Crystal & Space group & Case & experiment & Method & Remark & Result \\
\hline
magnesiocoulsonite (V$_{2}$MgO$_{4}$) & - & - & ordered moment = 0.47 μB (for V, the component along c, at a low temperature, by neutron diffraction, on a single crystal) & DFT-PBEsol & not the ground state & density of states within about 0.4 eV of the Fermi energy 0.649 states/eV per atom; spin polarization near the Fermi level 72.52 %; max. atomic spin moment m$_{s}$ 1.699 μ_B \\
Si$_{8}$C$_{2}$SnGe$_{5}$ & Fmm2, orthorhombic & +2.25% [100]/[010] shear strain & - & DFT-PBEsol & - & density of states within about 0.4 eV of the Fermi energy 0.169 states/eV per atom; energy relative to the unstrained structure 1.153 meV per atom; shear stress 0.873 GPa \\
AgInSe2 & R3m & - & - & HSE12 & - & density of states within about 0.4 eV of the Fermi energy 0.063 states/eV per atom \\
FeNi$_{7}$B$_{4}$ (iron nickel boride) & Cmm2, orthorhombic & - & - & DFT (LDA) & - & density of states within about 0.4 eV of the Fermi energy 0.714 states/eV per atom; spin polarization near the Fermi level -11.92 %; max. atomic spin moment m$_{s}$ 1.632 μ_B \\
Sn$_{4}$NbS$_{8}$Se$_{2}$ & P3m1, trigonal & +3% [11$\bar{2}$0]/[0001] shear strain & - & DFT-HSE06 & - & density of states within about 0.4 eV of the Fermi energy 0.113 states/eV per atom \\
C10H12Cl2AgN4O2 & P-1 & - & - & rVV10 & doubtful: a missing or small moment may come from starting with too little spin, or none & density of states within about 0.4 eV of the Fermi energy 0.089 states/eV per atom \\
Mo3AsP2 & R32 & R32 order with 67% unlike pairs & - & DFT-r2SCAN & - & density of states within about 0.4 eV of the Fermi energy 0.404 states/eV per atom \\
NbSi$_{2}$C$_{3}$ & P3m1, trigonal & under 9 GPa & - & DFT-r2SCAN & - & density of states within about 0.4 eV of the Fermi energy 0.202 states/eV per atom \\
Ni9AuSn2 & P-3m1 & - & - & HSE12s & - & density of states within about 0.4 eV of the Fermi energy 0.578 states/eV per atom \\
intermetallic Nb$_{2}$FeNi$_{9}$ & P4/mmm, tetragonal & - & - & DFT-PBEsol & - & density of states within about 0.4 eV of the Fermi energy 1.108 states/eV per atom; spin polarization near the Fermi level -27.22 %; max. atomic spin moment m$_{s}$ 2.974 μ_B \\
GaAg$_{2}$SbSe$_{4}$ & Cmme, orthorhombic & at the lattice parameters of Ag$_{2}$InSbSe$_{4}$ & - & DFT-PBEsol & - & density of states within about 0.4 eV of the Fermi energy 0.301 states/eV per atom \\
Nb2CN & P-3m1 & +1.5% biaxial strain in the (10-10) plane, other dimensions held & - & DFT-PBEsol & - & density of states within about 0.4 eV of the Fermi energy 0.408 states/eV per atom; energy relative to the unstrained structure 11.06 meV per atom; mean biaxial stress (tension positive) 10.95 GPa \\
MgCoNi$_{3}$O$_{8}$ (magnesium cobalt nickel oxide) & R$\bar{3}$m, rhombohedral & biaxial ε$_{∥}$ = -1.5%, (11$\bar{2}$0) plane & - & DFT (LDA) & - & density of states within about 0.4 eV of the Fermi energy 0.671 states/eV per atom \\
TiSnNbS$_{6}$ (titanium tin niobium sulfide) & P$\bar{3}$1c, trigonal & - & - & rev-vdW-DF2 & - & density of states within about 0.4 eV of the Fermi energy 0.274 states/eV per atom \\
CoRu5Sn6 & C2/m & - & - & DFT-r2SCAN & - & density of states within about 0.4 eV of the Fermi energy 0.634 states/eV per atom; spin polarization near the Fermi level -33.34 %; max. atomic spin moment m$_{s}$ 1.912 μ_B \\
W$_{3}$TaS$_{5}$Se$_{3}$ & Cm, monoclinic & biaxial ε$_{∥}$ = -2%, (100) plane & - & r2SCAN+D3(BJ) & - & density of states within about 0.4 eV of the Fermi energy 0.268 states/eV per atom; energy relative to the unstrained structure 13.64 meV per atom; mean biaxial stress (tension positive) -5.791 GPa \\
Y$_{9}$In$_{3}$O$_{2}$ (yttrium indium oxide) & P$\bar{3}$m1, trigonal & +3.6% [11$\bar{2}$0]/[1$\bar{1}$00] shear strain & - & optB88-vdW & - & density of states within about 0.4 eV of the Fermi energy 0.801 states/eV per atom \\
intermetallic MgIrAgIn & P4$_{2}$/mmc, tetragonal & - & - & MS-PBEl & - & density of states within about 0.4 eV of the Fermi energy 0.380 states/eV per atom \\
intermetallic MnRh$_{7}$ & Fm$\bar{3}$m, cubic & - & - & BEEF-vdW & - & density of states within about 0.4 eV of the Fermi energy 1.242 states/eV per atom; max. atomic spin moment m$_{s}$ 3.253 μ_B \\
C$_{2}$H$_{6}$Te$_{6}$ & P2$_{1}$/c, monoclinic & - & - & r2SCAN+D3(BJ) & - & density of states within about 0.4 eV of the Fermi energy 0.207 states/eV per atom \\
CrInTe$_{4}$ (chromium indium telluride) & P2/m, monoclinic & - & - & DFT-PBEsol & - & density of states within about 0.4 eV of the Fermi energy 0.520 states/eV per atom; max. atomic spin moment m$_{s}$ 2.601 μ_B \\
TaNb$_{5}$P$_{6}$ (tantalum niobium phosphide) & Amm2, orthorhombic & - & - & optB88-vdW & - & density of states within about 0.4 eV of the Fermi energy 0.364 states/eV per atom \\
intermetallic Mn$_{2}$Hg$_{5}$Ga & Pbam, orthorhombic & - & - & MS0 & not the ground state; doubtful: the cells may differ in a second way, such as a distortion that only some of them made, so their differences needn't come from the stated change & density of states within about 0.4 eV of the Fermi energy 0.457 states/eV per atom; max. atomic spin moment m$_{s}$ 3.903 μ_B \\
Pd$_{2}$La$_{8}$Se$_{2}$S$_{3}$O & C2/m, monoclinic & under 4.5 GPa & - & DFT-PBEsol & - & density of states within about 0.4 eV of the Fermi energy 0.555 states/eV per atom \\
Mg12Ag2AlGa & Cmmm & -0.5% biaxial strain in the (001) plane & - & DFT-PBEsol & - & density of states within about 0.4 eV of the Fermi energy 0.379 states/eV per atom; energy relative to the unstrained structure 0.161 meV per atom; mean biaxial stress (tension positive) -0.276 GPa \\
Ta$_{6}$CAs$_{5}$ & Amm2, orthorhombic & - & - & DFT-PBEsol & - & density of states within about 0.4 eV of the Fermi energy 0.576 states/eV per atom \\
NaPb$_{3}$Ta$_{2}$O$_{9}$ (sodium lead tantalum oxide) & P$\bar{3}$m1, trigonal & - & - & BEEF-vdW & - & density of states within about 0.4 eV of the Fermi energy 0.675 states/eV per atom \\
Ge3Bi2Te6 & R3m & at 6 GPa & - & DFT (LDA) & - & density of states within about 0.4 eV of the Fermi energy 0.254 states/eV per atom \\
Pt$_{2}$V$_{2}$Se$_{5}$Te$_{3}$ & P3m1, trigonal & - & - & r2SCAN+rVV10 & doubtful: the average over energy may be far from the value at the Fermi level itself, and can even change the other way & density of states within about 0.4 eV of the Fermi energy 0.473 states/eV per atom \\
VNbTaO$_{6}$ (vanadium niobium tantalum oxide) & P4$_{2}$nm, tetragonal & NSP calculation & - & AM05 & - & density of states within about 0.4 eV of the Fermi energy 0.503 states/eV per atom \\
Fe2Pt5Zn & I4/mmm & no spin & - & DFT-PBEsol & - & density of states within about 0.4 eV of the Fermi energy 1.393 states/eV per atom; E − E$_{FM}$ (reference started ferromagnetic) 565.5 meV per Fe atom \\
Mo$_{2}$Sn$_{3}$Se$_{10}$ (molybdenum tin selenide) & C2/m, monoclinic & - & - & TM & doubtful: the cells may differ in a second way, such as a distortion that only some of them made, so their differences needn't come from the stated change & density of states within about 0.4 eV of the Fermi energy 0.452 states/eV per atom \\